DFT results

[SevenNet-l3i5 (machine-learned potential)] ordered In₀.₅Ga₀.₅As₀.₇₅Sb₀.₂₅ in R3m, +1.5% uniaxial strain along [0001]: volume = 28.5 Å³/atom
[rigid-ion Morse (force field)] aluminium oxide in R3m, +1.2% uniaxial strain along [0001] (remark: without LO-TO splitting): highest zone-center phonon = 878 cm-1 [experiment: unstrained Al2O3 (corundum, R-3c): highest zone-centre phonon 751 cm⁻¹ (ceramic, Raman backscattering)]
[PBE+D3(BJ)] magnesium bromide in R3̄m: density = 3.851 g/cm³, mean distance to the nearest neighbour = 2.671 Å, lattice constant a = 3.816 Å, lattice constant c = 18.89 Å, mean distance from the Br site to its 3 nearest neighbours = 2.671 Å [experiment: MgBr2 (P-3m1): density 3.72 g/cm³ (given as specific gravity)]
[MACE-MPA-0 (machine-learned potential)] Ba₂AgAuSb₂ in P6̄m2: bulk modulus = 39 GPa
[PBE+U] Mn4TiVO8 in P1: magnetic moment = 0.07 μB/atom
[PBE] ordered Zn₀.₅Hg₀.₅S in P4/mmm: volume = 19.3 Å³/atom
[MACE-MPA-0 (machine-learned potential)] LaFePtSi2 in I-4m2: volume = 17.4 Å³/atom
[PBE] Sn2GeSiO8 in C2/m (remark: doubtful: it includes the strain energy of another functional's geometry): formation energy = -1.78 eV/atom
[PBE+U] GdFe₄B₄ in P4₂/n: volume = 10.3 Å³/atom
[rev-vdW-DF2] ordered Na₀.₅Rb₀.₅Au in Fm3̄m: formation energy = -0.14 eV/atom
[MACE-MPA-0 (machine-learned potential)] MgS2 in C2/m: shear modulus (Hill average) = 21.32 GPa, Young's modulus (Hill average) = 57.58 GPa, Poisson's ratio (Hill average) = 0.350, longitudinal speed of sound in a polycrystal = 6.244 km/s, transverse speed of sound in a polycrystal = 2.998 km/s, elastic Debye temperature = 365.9 K
[PBEsol] Ga3Al2PSb4 in Imm2: theoretical smallest direct gap = 0.263 eV
[SevenNet-0 (machine-learned potential)] Zr₃Sn in Fm3̄m (remark: without LO-TO splitting): highest zone-center phonon = 142 cm-1
[BLYP] cubic strontium manganite (remark: not the ground state; doubtful): density of states within about 0.2 eV of the Fermi level = 0.293 states/eV per atom, spin polarisation near the Fermi level = 73.72 %
[HSE06@PBE] GaS, sheet: theoretical band gap = 3.35 eV
[r²SCAN] Ta₃W₄Ag in Pm, +1% uniaxial strain along [010], other dimensions held: density of states within about 0.2 eV of the Fermi level = 0.677 states/eV per atom
[PBE] RuSbS in P2₁/c: hole mass (harmonic mean over directions) = 0.598 m_e
[PBEsol] ordered In₁.₅Ga₀.₅O₃ in R3, +2.4% biaxial strain in the (11-20) plane, other dimensions held: mean in-plane stress, positive in tension = 8.096 GPa
[GW (G₀W₀@PBE)] ZnO in F-43m, +3% biaxial strain in the (111) plane: theoretical smallest direct gap = 1.433 eV [experiment: unstrained ZnO (zinc blende, F-43m): band gap 3.27 eV]
[LDA] PbSnSe₂ in P4mm: volume = 25.6 Å³/atom
[PBEsol] MoSSe, sheet, +2% biaxial strain in its plane: lowest optical phonon at the zone centre (negative if imaginary) = 204.1 cm⁻¹
[LAK] ordered Ga₀.₈In₀.₂As in R3m: electron effective mass = 0.04 m_e
[RPBE] RuCuAl in F4̄3m, +3% biaxial strain in the (111) plane, other dimensions held: theoretical band gap = 0.00 eV
[r2SCAN+D3(BJ)] AlNbAs₂Cl₂ in P2/m, at 8 GPa: lattice constant a = 5.706 Å, lattice constant b = 2.940 Å, lattice constant c = 6.483 Å, density = 5.262 g/cm³, mean distance to the nearest neighbour = 2.489 Å, shortest distance from Al to its first shell of neighbours = 2.479 Å